FeTaS4 in #65, -0.5% biaxial strain in the (001) plane / SevenNet-l3i5 (machine-learned potential) / volume 18 Å³ per atom
Se3Cl2 in #14 / r²SCAN+D3(BJ) / volume 26 Å³ per atom
Ta3NbO10 in #38, at 1.5 GPa / PET-MAD-S 1.6 (machine-learned potential) / volume 17 Å³ per atom
W2Ti2S3Se5 in #156 / GFN1-xTB (tight binding) / volume 18 Å³ per atom
In5B2N7 in #160 / DFT-PBEsol / volume 13 Å³ per atom
CaCuP in #194 / SevenNet-l3i5 (machine-learned potential) / volume 19 Å³ per atom
Ge7C in #156 / PET-OMAD-S (machine-learned potential) / volume 20 Å³ per atom
WC-type NbN in #187, -1.6% biaxial strain in the (0001) plane / DFT-r2SCAN / volume 11 Å³ per atom [observed: unstrained NbN (P-6m2): volume 10.44 Å³/atom (diffraction)]
Pb4SSe3 in #25, started as Pmm2 / GFN1-xTB (tight binding) / volume 26 Å³ per atom
ScGaO3 in #155, -1% biaxial strain in the (0001) plane / DFT-PBE / volume 11 Å³ per atom
Tl4C3 in #166 / PET-MAD-S 1.6 (machine-learned potential) / volume 19 Å³ per atom
Sb4S3Te3 in #12, -2.4% uniaxial strain along [001] / PBE+D3(BJ) / volume 28 Å³ per atom
SnSi4C5 in #156 / PET-OMAD-S (machine-learned potential) / volume 11 Å³ per atom
In2GaAlO6 in P-6m2 / SevenNet-0 (machine-learned potential) / volume 12 Å³ per atom
cubic CdTiO3 / DFT-PBE / volume 12 Å³ per atom [observed: volume 10.55 Å³/atom (diffraction)]
L10 FePd / DFT-PBEsol / volume 13 Å³ per atom